Relaxed structures from a DFT study of As on Se's site in Bi2Se3 (R-3m)

They can include metastable forms and reference structures, such as a clean host or a free molecule. Learned potentials proposed many of the starting structures, and made any amorphous part.

A periodic cell (AsBi38Se56, charge +1), relaxed in r2SCAN+rVV10:
95
Lattice="-4.1447 9.5717 -9.76 -14.5063 3.5894 0 -4.1447 11.9646 9.76" pbc="T T T"
Se -4.166 9.568 -9.704
Bi -12.5 11.964 -7.82
Bi -8.387 11.963 -7.845
Bi -16.68 11.848 -7.737
Se -4.212 7.056 -6.274
Se -14.535 10.744 -6.268
Se -10.403 10.761 -6.274
Se -6.345 10.762 -6.27
Se -12.415 14.407 -6.304
Se -8.282 14.357 -6.279
Se -17.011 14.109 -5.812
As -18.409 13.315 -3.943
Se -16.588 9.535 -3.479
Se -12.486 9.565 -3.461
Se -10.364 13.148 -3.452
Se -14.404 13.173 -3.505
Se -6.228 13.195 -3.498
Se -12.429 16.76 -3.459
Se -16.514 16.853 -3.501
Se -6.274 5.944 -3.421
Se -10.418 5.952 -3.445
Se -8.335 9.506 -3.438
Se -8.287 16.766 -3.449
Bi -16.54 12.062 -2.16
Bi -18.547 15.556 -2.149
Bi -8.373 4.683 -1.92
Bi -12.477 4.773 -1.882
Bi -4.148 4.796 -1.887
Bi -6.377 8.286 -1.897
Bi -14.537 8.375 -1.885
Bi -10.488 8.352 -1.916
Bi -12.403 11.954 -1.881
Bi -8.265 11.956 -1.915
Bi -6.209 15.543 -1.913
Bi -14.471 15.581 -1.897
Bi -10.345 15.552 -1.929
Bi -16.579 19.193 -1.883
Bi -12.43 19.152 -1.919
Bi -8.302 19.151 -1.893
Se -10.396 3.608 0.05
Se -6.26 3.603 0.005
Se -12.448 7.153 0.036
Se -8.305 7.169 -0.004
Se -4.169 7.182 -0.01
Se -14.491 10.746 0.027
Se -10.345 10.742 0.002
Se -6.212 10.722 -0.046
Se -8.301 14.311 -0.027
Se -16.58 14.352 -0.041
Se -12.438 14.355 -0.005
Se -14.506 17.941 -0.004
Se -10.381 17.94 0.018
Se -18.657 17.967 0.007
Se -12.456 21.527 0.027
Se -16.594 21.563 0.035
Se -2.067 3.56 0.056
Se -20.747 21.565 0.062
Bi -6.122 6 1.924
Bi -10.227 6.077 1.931
Bi -16.588 9.589 1.909
Bi -12.481 9.567 1.892
Bi -8.23 9.648 1.933
Bi -4.128 9.581 1.888
Bi -10.394 13.124 1.932
Bi -6.206 13.139 1.882
Bi -14.537 13.152 1.892
Bi -16.598 16.72 1.884
Bi -12.47 16.726 1.939
Bi -8.331 16.661 1.912
Bi -18.667 20.281 1.921
Bi -10.425 20.296 1.911
Bi -14.649 5.938 2.037
Bi -14.559 20.328 1.953
Se -10.303 8.388 3.443
Se -18.654 15.548 3.448
Se -14.539 8.39 3.478
Se -6.178 8.395 3.458
Se -16.586 11.973 3.46
Se -12.455 11.956 3.459
Se -8.276 11.986 3.477
Se -14.535 15.537 3.461
Se -10.386 15.515 3.475
Se -6.234 15.492 3.453
Se -16.596 19.102 3.475
Se -12.463 19.121 3.477
Se -14.519 10.794 6.32
Se -10.369 10.783 6.312
Se -6.217 10.773 6.305
Se -12.468 14.311 6.294
Se -16.601 14.353 6.319
Se -8.291 14.36 6.329
Se -18.675 17.943 6.323
Bi -14.539 13.166 7.877
Bi -10.358 13.167 7.857
Bi -6.215 13.151 7.867

A periodic cell (AsBi38Se56, atomic moments summing to 0.6 μB), relaxed in r2SCAN+rVV10:
95
Lattice="-4.1447 9.5717 -9.76 -14.5063 3.5894 0 -4.1447 11.9646 9.76" pbc="T T T"
Bi -16.584 11.946 -7.846
Bi -12.455 11.956 -7.836
Bi -8.301 11.95 -7.835
Se -4.146 7.178 -6.294
Se -14.513 10.757 -6.303
Se -10.365 10.757 -6.298
Se -6.201 10.751 -6.29
Se -16.601 14.335 -6.278
Se -8.295 14.35 -6.309
Se -12.433 14.354 -6.297
As -4.144 9.567 -3.623
Se -10.358 5.973 -3.474
Se -6.22 5.967 -3.497
Se -16.573 9.551 -3.495
Se -12.429 9.562 -3.475
Se -8.301 9.576 -3.498
Se -14.506 13.158 -3.499
Se -10.371 13.159 -3.472
Se -6.234 13.17 -3.504
Se -8.292 16.749 -3.481
Se -16.578 16.758 -3.5
Se -12.446 16.752 -3.477
Bi -6.174 8.398 -2.074
Bi -16.616 11.988 -2.054
Bi -18.648 15.507 -2.061
Bi -12.43 4.783 -1.929
Bi -8.286 4.779 -1.924
Bi -4.132 4.788 -1.919
Bi -14.498 8.379 -1.924
Bi -10.36 8.368 -1.928
Bi -12.437 11.961 -1.926
Bi -8.285 11.972 -1.925
Bi -14.51 15.553 -1.926
Bi -10.361 15.561 -1.935
Bi -6.209 15.556 -1.934
Bi -16.584 19.147 -1.929
Bi -12.427 19.147 -1.933
Bi -8.287 19.14 -1.93
Se -10.357 3.58 -0.006
Se -6.205 3.574 -0.001
Se -2.077 3.58 -0.011
Se -12.434 7.172 -0.012
Se -8.309 7.158 0.005
Se -4.155 7.16 -0.01
Se -14.502 10.753 0
Se -10.366 10.769 -0.019
Se -6.239 10.764 -0.017
Se -16.584 14.351 -0.021
Se -12.443 14.353 -0.018
Se -8.298 14.363 -0.016
Se -14.508 17.938 -0.019
Se -10.363 17.943 -0.007
Se -18.657 17.952 -0.01
Se -20.727 21.529 -0.008
Se -16.579 21.53 -0.007
Se -12.43 21.53 -0.005
Bi -14.511 5.975 1.917
Bi -10.347 5.991 1.926
Bi -6.214 5.985 1.9
Bi -16.594 9.574 1.891
Bi -12.463 9.569 1.905
Bi -8.292 9.562 1.903
Bi -4.161 9.558 1.881
Bi -14.535 13.144 1.886
Bi -10.381 13.14 1.917
Bi -6.222 13.14 1.885
Bi -16.604 16.726 1.885
Bi -12.452 16.734 1.911
Bi -8.297 16.728 1.922
Bi -18.66 20.3 1.901
Bi -14.524 20.324 1.912
Bi -10.369 20.326 1.907
Se -16.595 11.963 3.444
Se -8.291 11.955 3.446
Se -18.662 15.536 3.44
Se -14.521 15.54 3.44
Se -14.514 8.365 3.454
Se -10.362 8.369 3.462
Se -6.214 8.375 3.451
Se -12.444 11.959 3.455
Se -10.368 15.541 3.458
Se -6.225 15.536 3.455
Se -16.578 19.124 3.452
Se -12.436 19.132 3.452
Se -14.508 10.773 6.278
Se -10.366 10.762 6.285
Se -6.215 10.765 6.277
Se -16.578 14.353 6.286
Se -12.43 14.356 6.29
Se -8.288 14.356 6.288
Se -18.648 17.944 6.288
Bi -14.5 13.161 7.833
Bi -10.348 13.153 7.833
Bi -6.209 13.157 7.828
Se -4.145 11.956 9.75

A periodic cell (AsBi38Se56, charge +2, atomic moments summing to 0.6 μB), relaxed in r2SCAN+rVV10 with forces of up to 0.12 eV/Å left:
95
Lattice="-4.1447 9.5717 -9.76 -14.5063 3.5894 0 -4.1447 11.9646 9.76" pbc="T T T"
Se -18.648 13.17 -9.709
Bi -16.606 11.89 -7.856
Bi -12.443 11.963 -7.828
Bi -8.359 11.973 -7.839
Se -14.51 10.694 -6.312
Se -10.381 10.762 -6.273
Se -6.31 10.796 -6.27
Se -12.398 14.382 -6.298
Se -8.263 14.354 -6.264
Se -4.149 7.229 -6.192
Se -16.833 14.214 -5.927
As -18.288 13.034 -4.41
Se -16.553 9.486 -3.495
Se -14.367 13.165 -3.526
Se -8.298 16.78 -3.454
Se -10.39 5.985 -3.449
Se -6.255 6.004 -3.392
Se -12.461 9.576 -3.448
Se -8.303 9.56 -3.386
Se -10.355 13.166 -3.42
Se -6.229 13.21 -3.444
Se -16.556 16.82 -3.447
Se -12.424 16.758 -3.444
Bi -16.543 12.022 -2.316
Bi -18.597 15.604 -1.995
Bi -8.339 4.714 -1.942
Bi -12.456 4.785 -1.897
Bi -4.146 4.804 -1.869
Bi -14.5 8.374 -1.859
Bi -10.466 8.375 -1.909
Bi -12.398 11.959 -1.852
Bi -8.289 11.98 -1.877
Bi -14.479 15.575 -1.883
Bi -10.353 15.577 -1.902
Bi -6.224 15.583 -1.937
Bi -16.55 19.203 -1.904
Bi -12.416 19.151 -1.909
Bi -8.3 19.172 -1.903
Bi -6.378 8.317 -1.769
Se -18.658 17.799 -0.114
Se -6.246 3.611 0.003
Se -2.061 3.577 0.049
Se -12.42 7.154 0.05
Se -8.303 7.174 0.031
Se -4.157 7.189 0.007
Se -14.498 10.762 0.022
Se -10.335 10.763 0.033
Se -6.211 10.752 0.001
Se -16.586 14.341 -0.046
Se -12.427 14.366 0.013
Se -14.497 17.939 -0.006
Se -10.356 17.962 0.039
Se -12.436 21.535 0.029
Se -16.584 21.55 0.019
Se -10.38 3.614 0.059
Se -8.286 14.402 0.06
Se -20.743 21.578 0.064
Bi -6.102 6.003 1.946
Bi -10.213 6.054 1.934
Bi -16.575 9.601 1.922
Bi -12.483 9.583 1.898
Bi -4.118 9.577 1.918
Bi -6.208 13.13 1.944
Bi -14.526 13.156 1.902
Bi -16.57 16.683 1.885
Bi -12.448 16.75 1.944
Bi -18.637 20.302 1.931
Bi -14.54 20.33 1.944
Bi -10.417 20.344 1.929
Bi -14.622 5.981 1.994
Bi -8.247 9.642 2
Bi -10.393 13.144 1.955
Bi -8.312 16.682 1.951
Se -14.527 8.398 3.482
Se -10.316 8.367 3.463
Se -6.171 8.391 3.489
Se -16.569 11.978 3.478
Se -12.46 11.966 3.473
Se -8.28 11.994 3.521
Se -18.629 15.548 3.475
Se -14.516 15.544 3.468
Se -10.37 15.54 3.494
Se -6.204 15.516 3.467
Se -16.589 19.103 3.457
Se -12.453 19.146 3.486
Se -14.511 10.804 6.316
Se -10.347 10.785 6.303
Se -6.214 10.782 6.303
Se -12.446 14.335 6.288
Se -16.587 14.365 6.312
Se -8.284 14.376 6.332
Se -18.657 17.955 6.327
Bi -14.52 13.178 7.858
Bi -10.343 13.173 7.854
Bi -6.209 13.165 7.858

A periodic cell (AsBi38Se56, charge -1), relaxed in r2SCAN+rVV10:
95
Lattice="-4.1447 9.5717 -9.76 -14.5063 3.5894 0 -4.1447 11.9646 9.76" pbc="T T T"
Bi -16.57 11.97 -7.817
Bi -12.451 11.966 -7.827
Bi -8.296 11.966 -7.836
Se -4.154 7.168 -6.274
Se -14.509 10.786 -6.271
Se -10.371 10.767 -6.281
Se -6.232 10.763 -6.277
Se -16.598 14.353 -6.268
Se -12.423 14.359 -6.282
Se -8.296 14.359 -6.295
As -4.152 9.567 -3.68
Se -10.363 5.983 -3.484
Se -6.216 5.967 -3.513
Se -16.587 9.559 -3.515
Se -12.435 9.57 -3.482
Se -8.302 9.579 -3.511
Se -14.504 13.174 -3.517
Se -10.375 13.155 -3.482
Se -6.238 13.154 -3.514
Se -16.566 16.745 -3.518
Se -12.429 16.749 -3.491
Se -8.281 16.742 -3.482
Bi -6.13 8.425 -2.055
Bi -16.673 12.014 -2.06
Bi -18.658 15.446 -2.059
Bi -12.435 4.792 -1.925
Bi -8.279 4.805 -1.924
Bi -4.146 4.79 -1.942
Bi -14.517 8.395 -1.927
Bi -10.345 8.377 -1.924
Bi -12.462 11.963 -1.93
Bi -8.289 11.958 -1.938
Bi -14.517 15.547 -1.945
Bi -10.363 15.55 -1.935
Bi -6.207 15.532 -1.927
Bi -16.594 19.118 -1.934
Bi -12.436 19.14 -1.936
Bi -8.287 19.138 -1.926
Se -10.373 3.581 -0.005
Se -6.219 3.586 -0.015
Se -2.081 3.584 -0.01
Se -12.443 7.172 0
Se -8.33 7.156 0.025
Se -4.143 7.17 -0.012
Se -14.474 10.744 0.031
Se -10.366 10.764 -0.006
Se -6.22 10.767 -0.013
Se -16.573 14.36 -0.009
Se -12.436 14.358 -0.007
Se -8.293 14.351 -0.009
Se -14.506 17.945 -0.007
Se -10.365 17.945 -0.004
Se -18.652 17.985 0.03
Se -20.729 21.533 -0.003
Se -16.582 21.533 -0.005
Se -12.436 21.531 -0.006
Bi -14.499 5.979 1.936
Bi -10.34 6.006 1.92
Bi -6.221 5.989 1.897
Bi -16.583 9.575 1.899
Bi -12.457 9.578 1.915
Bi -8.293 9.557 1.908
Bi -4.152 9.564 1.893
Bi -10.367 13.148 1.93
Bi -6.214 13.145 1.897
Bi -14.522 13.15 1.898
Bi -16.594 16.738 1.899
Bi -12.445 16.74 1.925
Bi -8.289 16.742 1.926
Bi -18.656 20.308 1.908
Bi -14.52 20.335 1.925
Bi -10.365 20.334 1.925
Se -14.516 8.369 3.483
Se -10.342 8.373 3.484
Se -6.208 8.372 3.466
Se -16.587 11.962 3.466
Se -12.44 11.966 3.481
Se -8.288 11.957 3.471
Se -18.655 15.542 3.466
Se -14.516 15.546 3.469
Se -10.368 15.545 3.479
Se -6.225 15.541 3.476
Se -16.58 19.137 3.48
Se -12.443 19.138 3.479
Se -14.509 10.76 6.272
Se -10.371 10.758 6.274
Se -6.215 10.764 6.271
Se -8.294 14.35 6.27
Se -16.579 14.356 6.276
Se -12.438 14.362 6.28
Se -18.653 17.954 6.279
Bi -14.506 13.162 7.836
Bi -10.367 13.155 7.827
Bi -6.218 13.16 7.829
Se -4.153 11.96 9.755

A periodic cell (AsBi38Se56, charge +1), relaxed in r2SCAN+rVV10:
95
Lattice="-4.1447 9.5717 -9.76 -14.5063 3.5894 0 -4.1447 11.9646 9.76" pbc="T T T"
Se -4.171 9.567 -9.703
Bi -12.495 11.963 -7.812
Bi -8.374 11.964 -7.829
Bi -16.676 11.863 -7.71
Se -12.424 14.411 -6.288
Se -8.288 14.366 -6.258
Se -4.216 7.065 -6.239
Se -14.537 10.751 -6.238
Se -10.405 10.763 -6.247
Se -6.345 10.754 -6.236
Se -17.015 14.113 -5.795
As -18.422 13.301 -3.938
Se -10.419 5.945 -3.47
Se -16.587 9.539 -3.508
Se -8.335 9.503 -3.462
Se -12.476 9.556 -3.484
Se -10.363 13.148 -3.481
Se -14.405 13.181 -3.535
Se -6.225 13.186 -3.521
Se -16.51 16.844 -3.533
Se -12.42 16.762 -3.489
Se -8.282 16.76 -3.474
Se -6.276 5.948 -3.447
Bi -16.544 12.059 -2.172
Bi -18.55 15.548 -2.16
Bi -8.377 4.693 -1.923
Bi -12.488 4.765 -1.897
Bi -4.158 4.791 -1.907
Bi -10.482 8.342 -1.924
Bi -6.347 8.305 -1.935
Bi -14.54 8.372 -1.899
Bi -8.276 11.949 -1.921
Bi -12.411 11.955 -1.901
Bi -10.349 15.548 -1.943
Bi -6.212 15.538 -1.925
Bi -14.471 15.582 -1.913
Bi -12.435 19.148 -1.932
Bi -8.307 19.145 -1.905
Bi -16.582 19.182 -1.901
Se -10.387 3.608 0.043
Se -6.255 3.601 0.007
Se -12.437 7.158 0.031
Se -8.303 7.171 0.002
Se -4.176 7.179 -0.016
Se -14.491 10.746 0.027
Se -10.348 10.744 0
Se -6.219 10.722 -0.044
Se -8.3 14.315 -0.024
Se -16.575 14.355 -0.04
Se -12.438 14.355 -0.01
Se -14.506 17.942 -0.003
Se -10.381 17.939 0.02
Se -18.658 17.97 0.015
Se -12.456 21.527 0.028
Se -16.593 21.557 0.038
Se -2.068 3.562 0.053
Se -20.747 21.567 0.063
Bi -6.126 6.008 1.934
Bi -10.243 6.072 1.937
Bi -16.584 9.589 1.919
Bi -12.478 9.574 1.902
Bi -8.226 9.643 1.938
Bi -4.118 9.585 1.9
Bi -10.39 13.129 1.945
Bi -6.201 13.146 1.901
Bi -14.529 13.157 1.904
Bi -16.592 16.728 1.9
Bi -8.324 16.671 1.931
Bi -18.666 20.287 1.932
Bi -10.426 20.294 1.924
Bi -12.466 16.728 1.952
Bi -14.551 20.331 1.966
Bi -14.64 5.937 2.059
Se -14.539 8.389 3.504
Se -10.301 8.381 3.46
Se -6.177 8.401 3.481
Se -16.585 11.974 3.482
Se -12.456 11.958 3.485
Se -8.28 11.98 3.499
Se -18.653 15.547 3.475
Se -14.535 15.539 3.487
Se -10.389 15.518 3.504
Se -6.235 15.502 3.485
Se -16.599 19.11 3.502
Se -12.468 19.118 3.508
Se -14.517 10.786 6.294
Se -10.369 10.778 6.282
Se -6.216 10.771 6.282
Se -16.599 14.348 6.295
Se -12.469 14.321 6.276
Se -8.297 14.353 6.297
Se -18.674 17.938 6.296
Bi -10.366 13.162 7.842
Bi -6.225 13.149 7.854
Bi -14.543 13.158 7.867

A periodic cell (AsBi38Se56, charge +3), relaxed in r2SCAN+rVV10:
95
Lattice="-4.1447 9.5717 -9.76 -14.5063 3.5894 0 -4.1447 11.9646 9.76" pbc="T T T"
Se -4.152 9.594 -9.732
Bi -8.472 12.04 -7.878
Bi -16.626 11.854 -7.818
Bi -12.529 11.956 -7.765
Se -4.162 7.076 -6.264
Se -14.56 10.726 -6.249
Se -10.402 10.782 -6.244
Se -12.482 14.43 -6.239
Se -8.322 14.396 -6.222
Se -16.729 14.285 -6.114
Se -5.996 10.694 -6.046
As -4.108 10.068 -4.682
Se -6.28 13.275 -3.582
Se -16.511 16.902 -3.59
Se -10.375 5.943 -3.492
Se -16.576 9.548 -3.47
Se -12.461 9.56 -3.526
Se -14.515 13.16 -3.464
Se -10.356 13.187 -3.511
Se -12.449 16.793 -3.486
Se -8.295 16.784 -3.493
Se -6.245 5.963 -3.41
Se -8.31 9.496 -3.427
Bi -18.631 15.599 -2.434
Bi -8.396 4.714 -1.979
Bi -14.517 8.323 -1.989
Bi -10.445 8.394 -1.979
Bi -12.387 12.004 -1.963
Bi -10.362 15.577 -1.962
Bi -4.145 4.785 -1.931
Bi -8.289 11.975 -1.898
Bi -14.5 15.587 -1.908
Bi -6.218 15.585 -1.916
Bi -16.598 19.197 -1.892
Bi -12.45 19.167 -1.927
Bi -8.316 19.158 -1.944
Bi -6.386 8.27 -1.75
Bi -16.44 11.924 -1.822
Se -14.619 10.811 -0.102
Se -8.304 7.18 0.007
Se -4.193 7.17 0.04
Se -10.366 10.775 -0.048
Se -6.229 10.757 -0.043
Se -8.307 14.337 -0.042
Se -16.605 14.358 -0.046
Se -12.461 14.368 -0.043
Se -18.664 17.934 -0.043
Se -14.512 17.967 -0.001
Se -10.374 17.973 0.026
Se -20.742 21.555 0.021
Se -16.586 21.58 0.045
Se -10.365 3.644 0.065
Se -6.174 3.582 0.138
Se -2.067 3.582 0.075
Se -12.448 7.17 0.061
Se -12.432 21.568 0.053
Bi -14.521 6.083 1.803
Bi -4.128 9.624 1.926
Bi -8.215 9.703 1.907
Bi -14.56 13.229 1.906
Bi -10.388 13.176 1.937
Bi -6.2 13.177 1.903
Bi -8.313 16.676 1.929
Bi -16.601 16.76 1.9
Bi -12.462 16.753 1.938
Bi -10.365 20.248 1.937
Bi -18.661 20.276 1.9
Bi -10.3 6.067 1.961
Bi -6.191 6.064 2.034
Bi -16.627 9.616 1.984
Bi -12.393 9.614 2.002
Bi -14.532 20.343 1.956
Se -14.5 8.426 3.469
Se -10.338 8.442 3.479
Se -6.221 8.473 3.516
Se -16.595 12.018 3.501
Se -12.456 12 3.486
Se -8.292 12.016 3.485
Se -10.389 15.54 3.498
Se -6.226 15.522 3.482
Se -18.658 15.583 3.482
Se -14.538 15.565 3.484
Se -16.593 19.119 3.487
Se -12.439 19.123 3.506
Se -14.516 10.814 6.288
Se -10.371 10.807 6.286
Se -6.232 10.79 6.269
Se -12.45 14.332 6.272
Se -16.591 14.359 6.277
Se -8.299 14.362 6.29
Se -18.657 17.907 6.257
Bi -10.353 13.149 7.844
Bi -6.236 13.141 7.842
Bi -16.625 16.708 7.842
Bi -14.529 13.163 7.851

A periodic cell (AsBi38Se56, charge +5), relaxed in r2SCAN+rVV10:
95
Lattice="-4.1447 9.5717 -9.76 -14.5063 3.5894 0 -4.1447 11.9646 9.76" pbc="T T T"
Bi -16.528 11.942 -8.066
Bi -8.462 12.057 -7.942
Bi -12.458 11.966 -7.803
Se -14.557 10.755 -6.296
Se -10.38 10.805 -6.275
Se -12.483 14.405 -6.27
Se -4.135 7.407 -6.224
Se -6.007 10.701 -6.184
Se -16.685 14.306 -6.238
Se -8.306 14.372 -6.239
As -4.12 9.592 -5.188
Se -10.35 6.005 -3.542
Se -16.571 9.597 -3.476
Se -12.442 9.6 -3.533
Se -14.499 13.164 -3.464
Se -10.338 13.19 -3.505
Se -6.21 13.202 -3.466
Se -16.588 16.799 -3.465
Se -12.451 16.769 -3.505
Se -8.316 16.774 -3.541
Se -6.238 6.024 -3.436
Se -8.275 9.568 -3.437
Bi -8.356 4.774 -2.057
Bi -14.503 8.354 -2.004
Bi -10.431 8.428 -1.99
Bi -10.385 15.567 -1.986
Bi -6.245 15.612 -2.028
Bi -12.447 19.154 -1.969
Bi -8.305 19.181 -2.003
Bi -4.131 4.818 -1.948
Bi -8.28 11.944 -1.93
Bi -12.381 12.011 -1.942
Bi -14.5 15.585 -1.902
Bi -16.54 19.212 -1.942
Bi -16.417 11.94 -1.822
Bi -18.607 15.743 -1.833
Bi -6.35 8.304 -1.713
Se -14.607 10.832 -0.094
Se -18.66 17.851 -0.097
Se -10.361 3.64 0.018
Se -2.066 3.604 0.019
Se -12.425 7.194 0.007
Se -8.272 7.207 -0.019
Se -4.188 7.186 0.042
Se -10.365 10.777 -0.011
Se -6.249 10.769 0.033
Se -16.578 14.376 0.025
Se -12.43 14.365 -0.005
Se -14.514 17.975 -0.003
Se -10.357 17.982 0.018
Se -20.732 21.568 0
Se -16.596 21.567 -0.003
Se -12.436 21.576 0.011
Se -6.189 3.598 0.088
Se -8.287 14.424 0.065
Bi -14.505 6.116 1.737
Bi -10.478 20.3 1.738
Bi -8.309 16.573 1.831
Bi -10.277 6.034 1.888
Bi -10.411 13.152 1.949
Bi -12.455 16.755 1.926
Bi -14.553 20.35 1.93
Bi -6.172 6.058 2.027
Bi -16.614 9.606 1.984
Bi -12.385 9.587 1.992
Bi -4.122 9.603 1.983
Bi -8.249 9.669 1.982
Bi -6.205 13.132 2.015
Bi -14.52 13.208 1.974
Bi -16.556 16.749 1.973
Bi -18.647 20.38 1.986
Se -12.428 19.171 3.443
Se -14.503 8.392 3.454
Se -10.371 8.376 3.489
Se -6.22 8.439 3.546
Se -16.575 11.99 3.529
Se -12.447 11.969 3.52
Se -8.302 11.998 3.54
Se -18.629 15.571 3.541
Se -14.502 15.575 3.527
Se -10.363 15.551 3.473
Se -6.23 15.551 3.486
Se -16.59 19.162 3.51
Se -14.504 10.797 6.239
Se -10.354 10.805 6.238
Se -6.237 10.793 6.233
Se -16.579 14.369 6.226
Se -12.436 14.361 6.22
Se -18.659 17.951 6.205
Se -8.307 14.397 6.254
Bi -14.519 13.151 7.789
Bi -10.377 13.18 7.779
Bi -6.233 13.179 7.766
Bi -16.62 16.744 7.757
Se -18.637 15.585 9.707

A periodic cell (AsBi38Se56, charge +4, atomic moments summing to 0.6 μB), relaxed in r2SCAN+rVV10:
95
Lattice="-4.1447 9.5717 -9.76 -14.5063 3.5894 0 -4.1447 11.9646 9.76" pbc="T T T"
Bi -16.529 11.925 -8.036
Bi -8.447 12.037 -7.929
Bi -12.454 11.956 -7.801
Se -14.55 10.728 -6.293
Se -10.381 10.782 -6.275
Se -12.462 14.386 -6.276
Se -4.155 7.34 -6.229
Se -6.059 10.678 -6.196
Se -16.727 14.262 -6.221
Se -8.304 14.353 -6.247
As -4.143 9.558 -5.178
Se -10.328 5.992 -3.526
Se -6.21 6.016 -3.469
Se -16.577 9.582 -3.485
Se -12.42 9.571 -3.521
Se -8.259 9.574 -3.47
Se -14.521 13.142 -3.468
Se -10.346 13.169 -3.509
Se -6.207 13.177 -3.471
Se -16.602 16.76 -3.464
Se -12.454 16.751 -3.508
Se -8.309 16.752 -3.531
Bi -8.309 4.811 -2.027
Bi -4.131 4.807 -1.961
Bi -14.489 8.348 -2.002
Bi -10.363 8.413 -1.975
Bi -12.404 11.984 -1.952
Bi -10.388 15.546 -1.987
Bi -6.231 15.584 -2.016
Bi -12.448 19.136 -1.966
Bi -8.297 19.158 -1.993
Bi -6.123 8.425 -1.91
Bi -8.281 11.932 -1.944
Bi -14.51 15.556 -1.915
Bi -16.549 19.173 -1.94
Bi -16.479 11.922 -1.827
Bi -18.632 15.675 -1.833
Se -14.611 10.815 -0.105
Se -18.657 17.83 -0.096
Se -10.365 3.601 0.01
Se -2.07 3.581 0.019
Se -12.444 7.182 -0.005
Se -8.275 7.189 0.017
Se -4.182 7.177 0.016
Se -10.367 10.767 -0.015
Se -6.242 10.753 0.012
Se -12.435 14.345 -0.008
Se -16.583 14.355 0.017
Se -14.514 17.95 -0.001
Se -10.356 17.954 0.016
Se -20.73 21.542 0.005
Se -16.594 21.539 -0.002
Se -12.434 21.551 0.015
Se -6.188 3.574 0.085
Se -8.29 14.399 0.06
Bi -14.507 6.077 1.75
Bi -10.2 6.071 1.794
Bi -8.308 16.568 1.831
Bi -10.469 20.281 1.757
Bi -10.407 13.134 1.949
Bi -12.455 16.728 1.922
Bi -14.548 20.329 1.931
Bi -6.192 6.034 2.008
Bi -16.614 9.584 1.972
Bi -12.399 9.574 1.976
Bi -8.264 9.637 1.96
Bi -4.14 9.572 1.973
Bi -6.209 13.112 2.003
Bi -14.523 13.181 1.961
Bi -16.561 16.728 1.966
Bi -18.644 20.349 1.975
Se -14.512 8.376 3.45
Se -12.432 19.144 3.445
Se -10.375 8.384 3.474
Se -6.23 8.415 3.539
Se -16.583 11.97 3.519
Se -12.456 11.954 3.514
Se -8.304 11.978 3.53
Se -18.635 15.544 3.531
Se -14.505 15.547 3.518
Se -10.364 15.531 3.473
Se -6.229 15.525 3.48
Se -16.588 19.133 3.509
Se -14.501 10.775 6.244
Se -10.357 10.781 6.245
Se -6.232 10.77 6.241
Se -16.573 14.352 6.236
Se -12.424 14.365 6.246
Se -18.652 17.93 6.218
Se -8.304 14.372 6.257
Bi -14.504 13.147 7.795
Bi -10.375 13.161 7.789
Bi -6.225 13.161 7.774
Bi -16.598 16.734 7.774
Se -18.637 15.563 9.713

A periodic cell (AsBi20Se29, charge +1), relaxed in r2SCAN+rVV10:
50
Lattice="-10.3616 3.5894 0 -4.1447 -4.7858 -9.76 -6.217 -5.9823 9.76" pbc="T T T"
Bi -8.385 -2.423 -7.89
Bi -12.456 -2.402 -7.804
Se -6.273 -3.51 -6.473
Se -10.321 -3.585 -6.258
Se -14.526 -3.542 -6.252
Se -12.453 -0.036 -6.205
As -4.967 -4.643 -3.811
Se -7.421 -4.614 -3.622
Se -6.235 -1.05 -3.488
Se -16.578 -4.812 -3.447
Se -12.422 -4.84 -3.438
Se -10.344 -1.27 -3.444
Bi -4.263 -2.466 -2.051
Bi -10.439 -6.142 -1.872
Bi -18.693 -6.003 -1.925
Bi -14.538 -6.023 -1.941
Bi -8.167 -2.332 -1.921
Bi -10.399 1.162 -1.932
Bi -12.327 -2.495 -1.815
Bi -6.063 -6.15 -1.712
Se -12.292 -7.129 -0.092
Se -10.42 -3.542 -0.086
Se -16.642 -7.098 0.005
Se -6.207 -3.586 0.046
Se -12.476 -0.025 -0.022
Se -8.309 -0.007 0.006
Se -4.171 0.046 0.006
Se -10.364 3.566 0.003
Se -8.329 -7.205 0.067
Se -14.409 -3.675 0.124
Bi -10.278 -8.365 1.908
Bi -10.374 -1.157 1.943
Bi -6.213 -1.23 1.929
Bi -2.093 -1.195 1.877
Bi -16.557 -4.815 2.022
Bi -8.245 -4.808 1.99
Bi -14.48 -1.176 1.963
Bi -12.408 -4.789 2.057
Se -14.491 -5.98 3.529
Se -10.301 -5.996 3.532
Se -6.226 -5.943 3.526
Se -12.415 -2.36 3.534
Se -8.299 -2.371 3.484
Se -4.14 -2.369 3.5
Se -8.326 -7.252 6.243
Se -14.553 -3.59 6.275
Se -10.386 -3.61 6.266
Se -6.279 -3.634 6.262
Bi -8.344 -4.887 7.801
Bi -12.465 -4.71 7.855

A periodic cell (AsBi20Se29, charge +3), relaxed in r2SCAN+rVV10:
50
Lattice="-10.3616 3.5894 0 -4.1447 -4.7858 -9.76 -6.217 -5.9823 9.76" pbc="T T T"
Bi -8.499 -2.383 -7.904
Bi -12.503 -2.424 -7.787
Se -10.348 -3.572 -6.269
Se -6.099 -3.506 -6.32
Se -14.546 -3.591 -6.248
Se -12.441 -0.051 -6.128
As -5.357 -4.521 -4.227
Se -7.689 -4.645 -3.561
Se -6.279 -0.999 -3.527
Se -16.571 -4.812 -3.413
Se -12.396 -4.84 -3.447
Se -10.343 -1.25 -3.433
Bi -4.307 -2.44 -2.251
Bi -18.727 -6.063 -1.998
Bi -10.468 -6.162 -1.881
Bi -14.498 -6.03 -1.918
Bi -8.178 -2.29 -1.885
Bi -10.404 1.183 -1.906
Bi -12.259 -2.505 -1.834
Bi -6.194 -6.238 -1.609
Se -12.274 -7.161 -0.065
Se -10.409 -3.55 -0.111
Se -20.693 -7.155 0.01
Se -8.189 -7.163 -0.018
Se -6.191 -3.576 0.011
Se -12.466 0.009 -0.002
Se -8.301 0.028 0.026
Se -4.159 -0.016 -0.039
Se -16.548 -7.139 0.127
Se -14.466 -3.673 0.137
Bi -2.078 -1.306 1.819
Bi -10.364 -1.188 1.948
Bi -6.197 -1.235 1.913
Bi -10.18 -8.376 2.022
Bi -12.381 -4.814 2.045
Bi -8.181 -4.74 2.033
Bi -14.457 -1.187 1.961
Bi -16.517 -4.771 2.095
Se -14.48 -6.01 3.531
Se -10.271 -5.968 3.54
Se -12.407 -2.382 3.527
Se -8.263 -2.358 3.514
Se -4.102 -2.367 3.484
Se -6.19 -5.91 3.571
Se -8.314 -7.216 6.23
Se -6.239 -3.662 6.257
Se -14.54 -3.623 6.256
Se -10.364 -3.594 6.275
Bi -8.357 -4.885 7.832
Bi -12.442 -4.705 7.866
